compound & symmetry & system & method & result & lab value \\
\hline
triclinic ZnCu$_{2}$SiTe$_{2}$S$_{2}$ & P1, #1 & - & r2SCAN+rVV10 & shear modulus μ 33 GPa; Young's modulus 85 GPa & - \\
W3Sn & Pm-3n & - & r2SCAN & shear modulus μ 119 GPa; Young's modulus 310 GPa & - \\
SrRhCd & P21/c & (010) surface & r2SCAN & WF 3.16 eV & - \\
chalcopyrite GaAgTe$_{2}$ & - & - & r2SCAN+rVV10 with independent particles and HSE06's gap, where absorption reaches 1 per μm & photon energy at which the absorption coefficient reaches 1 μm⁻¹ 1.41 eV & - \\
YbZn$_{2}$Sb$_{2}$ & P$\bar{3}$m1 & - & r2SCAN & heat of formation -0.54 eV/atom & - \\
orthorhombic MgK$_{2}$Te$_{2}$ & Ibam, #72 & - & r2SCAN & density 3.14 g/cc; energy above the convex hull of competing phases -24 meV atom⁻¹; cohesion energy 2.84 eV/atom & - \\
orthorhombic Al$_{2}$ZnGeN$_{4}$ & Pmn2$_{1}$, #31 & - & HSE06 & calculated minimum direct energy gap 4.44 eV; calculated band gap including spin-orbit coupling 4.44 eV; density 4.74 g/cc; energy above the convex hull of competing phases -2 meV atom⁻¹ & - \\
Sc5MgIn2 & P4/mmm & (100) surface & r2SCAN & surface energy per unit area 1.21 J m-2 & - \\
monoclinic Sr$_{5}$BaO$_{6}$ & C2/m, #12 & - & HSE06 & calculated band-gap energy 4.42 eV & - \\
Ca2VN3 & C2/c & - & r2SCAN+rVV10 & mean atomic volume 13.8 Å^3/atom & volume 14.09 Å³/atom (293 K, diffraction) \\
hexagonal Mn$_{3}$Ge & P6$_{3}$/mmc, #194 & - & r2SCAN & density 7.22 g/cc; energy above the convex hull of competing phases 36 meV atom⁻¹; cohesion energy 3.51 eV/atom; DOS at the Fermi level 0.59 per eV per atom & - \\
MgZn3Se4 & P-43m & (100) surface & r2SCAN+rVV10 & surface energy per unit area 0.68 J m-2 & - \\
Ca2InTaO6 & R3 & - & r2SCAN & mean atomic volume 12.8 Å^3/atom & - \\
C15 Cr$_{2}$Hf & - & - & r2SCAN & max. atomic moment 2.10 μ_B; J$_{s}$ 0.00 T; absolute DOS spin polarization at E$_{F}$ 0.00 %; min(E$_{non}$-FM) − E$_{FM}$ -16 meV per magnetic atom & - \\
Sr3CaSn4O12 & Pm & - & Meep, on r2SCAN with the gap of HSE06 & extinction ratio of the wire grid at 248 nm 5.1 dB; TM transmittance of the wire-grid polarizer at 248 nm 80 % & - \\
Ba2NiWO6 & Fm-3m & temperature: 300, mass of: W, mass: 58.7 & Boltzmann equation in r2SCAN+U, with W's mass set to 58.7 & average frequency-normalised phonon broadening at 300 K from Boltzmann transport in r2SCAN+U with a modified mass for one element 1.43 %; relative coherence contribution to the lattice thermal conductivity at 300 K (BTE, r2SCAN+U, mass of one element modified) 4.00 %; relative contribution of four-phonon processes to the scattering of heat-carrying modes at 300 K, from the r²SCAN+U Boltzmann transport equation with the atomic mass of one element modified 6.9 %; mean free path Λ$_{50}$ at which the normalised cumulative κ$_{lat}$ reaches 0.5 (r²SCAN+U BTE, one element's mass modified, T = 300 K) 30.1 nm & - \\